Computed values

Task: estimate the phonons alone in r2SCAN, at 300 K result for fluorite-type NiSi2.
Answer: electronic mean free path ℓ at T = 300 K 14.0 nm

Task: estimate the r2SCAN result for SrCaSi2N4 in I-4.
Answer: ρ 3.96 g/cm3 and crystal binding energy relative to isolated atoms 5.41 eV/atom

Q: What does r2SCAN+rVV10 give for HgI2 in P-3m1?
A: The electron effective mass is 0.48 m0.
As measured, HgI2 (phase not stated) has an electron mass of 0.39 m_e (along c, polaron mass, at 5 K or lower, cyclotron resonance).

Q: What does r2SCAN, of the electrons alone, at long wavelengths give for BaB2O3F2 in P321?
A: The RI is 1.660 and the birefringence Δn is 0.023.

Q: What does r2SCAN+rVV10 give for K2AcClF4 in P4/mmm?
A: The net spin moment is 0.0 μB/atom.

Q: What does r2SCAN+rVV10, from the optical spectrum give for Hg4TaCl6 in C2/m?
A: The free-carrier plasma frequency ωp is 4.44 eV.

Q: What does r2SCAN+rVV10 give for Li2BiI2 in P-3m1?
A: The formation energy per atom is -1.0 eV/atom.

Q: What does r2SCAN, from the optical spectrum give for Heusler LuNi2Sn in Fm-3m?
A: The free-carrier plasma frequency ωp is 4.06 eV.

Q: What does r2SCAN give for aragonite-type LaBO3?
A: The high-frequency dielectric constant ε∞ is 3.60.

Task: estimate the r2SCAN+rVV10 result for Ge4Te3I2 in P-3m1.
Answer: ρ 5.85 g/cm3, signed distance to the hull of all other phases (positive above) 26 meV per atom and crystal binding energy relative to isolated atoms 3.07 eV/atom

Task: estimate the r2SCAN+rVV10 result for CaSb2O4 in C2/m.
Answer: electron effective mass 1.13 m0

Q: What does r2SCAN+rVV10 give for Na2Al2O(BO3)2 in P-31c?
A: The net spin moment is 0.0 μB/atom.

Task: estimate the r2SCAN+rVV10 result for Ba2AsCl in P3m1.
Answer: bulk modulus B 29 GPa

Q: What does HSE06 give for KSb in P21/c?
A: The theoretical energy band gap is 1.2 eV.
Experimentally, KSb (P21/c) has a band gap of 0.9 eV.

Q: What does r2SCAN give for sulvanite-type Cu3TaSe4?
A: The static dielectric constant ε0 is 7.

Task: estimate the PBE result for ScHfZr2 in P-6m2.
Answer: net spin moment 0.0 μB/atom

Q: What does r2SCAN+rVV10 give for Se3Br2 in C2?
A: The mean atomic volume is 29 Å^3/atom.

Q: What does r2SCAN give for SrNb2O6 in P21?
A: The mean atomic volume is 14 Å^3/atom.
In experiments on SrNb2O6 (P21/c), the volume is 13.18 Å³/atom (diffraction).

Task: estimate the Boltzmann equation in r2SCAN result for Ag4Al3Si3O12Cl sodalite (temperature: 300).
Answer: r2SCAN direction-averaged lattice thermal conductivity κL at 300 K 1.63 W/mK, r2SCAN BTE phonon thermal conductivity κph in the direction of poorest heat conduction at 300 K 1.63 W/mK, lattice thermal conductivity anisotropy ratio κ_max/κ_min at 300 K (BTE, r2SCAN) 1.00, mean relative phonon linewidth at 300 K (BTE, r2SCAN) 4.1 % and relative coherence contribution to the lattice thermal conductivity at 300 K (BTE, r2SCAN) 32 %

Task: estimate the r2SCAN result for RbAuH2 in R-3m.
Answer: theoretical energy band gap 3.4 eV

Q: What does r2SCAN give for CuBe2B in Fm-3m?
A: The net spin moment is 0.0 μB/atom.

Q: What does r2SCAN give for Pd4ZnAl3 in Im-3m?
A: The B0 is 169 GPa, the modulus of elasticity in shear is 52 GPa and the Young's modulus E is 141 GPa.

Q: What does isotropic Eliashberg theory in PBEsol, with spin-orbit coupling give for TiReTc2 in Fm-3m?
A: The Tc (iso. Eliashberg, w/ SOC) is 8.4 K.

Task: estimate the r2SCAN+rVV10 with independent particles and HSE06's gap result for Ba2SbCl in R-3m.
Answer: independent-particle electronic dielectric constant 6.43, polarization-dependent absorption edge shift 0.21 eV and α at λ = 589 nm 11.64 per μm

Task: estimate the r2SCAN result for Ba(N3)I in I4/mmm.
Answer: theoretical energy band gap 4.0 eV

Q: What does PBEsol give for ScPdAl5 in P4/mmm?
A: The electrical resistivity at 300 K is 11 μΩ·cm.

Q: What does HSE06 give for Ca2(CN2)F2 in P2/m?
A: The theoretical energy band gap is 5.5 eV.

Q: What does HSE06 give for Sn2SBr2 in P-3m1?
A: The theoretical energy band gap is 1.2 eV.

Q: What does r2SCAN give for BiMoSbO6 in Pca21 (remark: without LO-TO splitting)?
A: The highest Γ-point phonon frequency is 965 cm⁻¹.

Task: estimate the phonons alone in PBEsol, at 300 K result for Ca3Cd2In in P4/mmm.
Answer: electronic mean free path ℓ at T = 300 K 8.1 nm

Task: estimate the r2SCAN+rVV10 result for CaNbVO6 in P1.
Answer: minimum optical vibrational frequency 121 cm⁻¹, wavenumber of the highest vibrational mode at the Brillouin zone center with TO–LO splitting 949 cm⁻¹ and total width Δω of the hyperbolic spectral ranges 696 cm⁻¹

Q: What does r2SCAN+rVV10 give for NaAgSn2Te3 in R3m?
A: The theoretical energy band gap is 0.7 eV.